| crystal | symmetry | case | method | remark | result | lab value |
|---|---|---|---|---|---|---|
| TaNbO5 | Cmcm | - | PBE | doubtful | orientationally averaged effective hole mass (harmonic average) 1.519 m_e | - |
| HfZrNb2O8 | P2/m | +1.6% [001] uniaxial strain | PBE | doubtful | electronic DOS in a window of about ±0.4 eV centered on the Fermi energy 0.635 states/eV per atom | - |
| FeNbTe4 | Pm | - | rev-vdW-DF2 | - | lattice parameter a 6.232 Å; length of lattice vector b 3.638 Å; lattice constant c 12.96 Å; density 7.450 g/cm^3; mean NN distance 2.655 Å; angle between the a and c axes of the conventional cell 90.15 ° | - |
| Sn3S4Se2 | - | nanosheet, in-plane strain: +0.5%, biaxial | PBE | doubtful | CBM effective mass 0.35 m_e | - |
| CdZnF4 | Cmmm | - | PBEsol | - | lattice parameter a 6.966 Å; length of lattice vector b 7.012 Å; lattice constant c 3.304 Å; density 5.223 g/cm^3; mean NN distance 2.064 Å | - |
| baddeleyite titanium dioxide | - | - | LAK | - | calculated lowest direct bandgap 2.960 eV | TiO2 (anatase, I41/amd): smallest direct gap = 3.98 eV (experiment quoted from earlier work) |
| AlB7P8 | Imm2 | under an applied pressure of 1 GPa | GFN1-xTB (tight binding) | - | volume 15.7 Å³/atom | - |
| Rb2TaNbO6 | Fm-3m | - | LDA | - | calculated band gap Eg 1.65 eV | - |
| silver chloride | - | nanosheet | GFN1-xTB (tight binding) | - | calculated lowest direct bandgap 2.790 eV | - |
| α-TeO2 | P41212 | - | SevenNet-l3i5 (machine-learned potential) | - | volume 15.7 Å³/atom | volume = 14.66 Å³/atom (diffraction) |
| double perovskite strontium magnesium tungstate | I4/m | - | PW91 | - | calculated band gap Eg 3.13 eV | optical gap = 3.6 eV (onset of absorption, approximate) |
| BiSbSe3 | C2 | - | PBE | - | density 6.147 g/cm^3; mean NN distance 2.697 Å; lattice parameter a 10.79 Å; length of lattice vector b 8.084 Å; lattice constant c 7.287 Å; angle between the a and c axes of the conventional cell 105.1 ° | - |